DFT results

formula & space group & system & expt. & theory & computed minimum vertical band gap [eV] \\
\hline
SiSn & I-4 & under biaxial strain of +1.6% in the (001) plane, other dimensions fixed & - & M05-2X & 2.983 \\
MgTl2CdF6 & P4/mmm & at p = 3 GPa & - & MS2 & 3.841 \\
C3H3N7O3 & P-1 & - & - & revPBE0 & 5.137 \\
Cu2GeSe3 & Cc & under +1.2% shear between [100] and [010] & unstrained Cu2GeSe3 (Cc): band gap = 0.81 eV (300 K, optical absorption edge) & DFT-HSE06 & 0.498 \\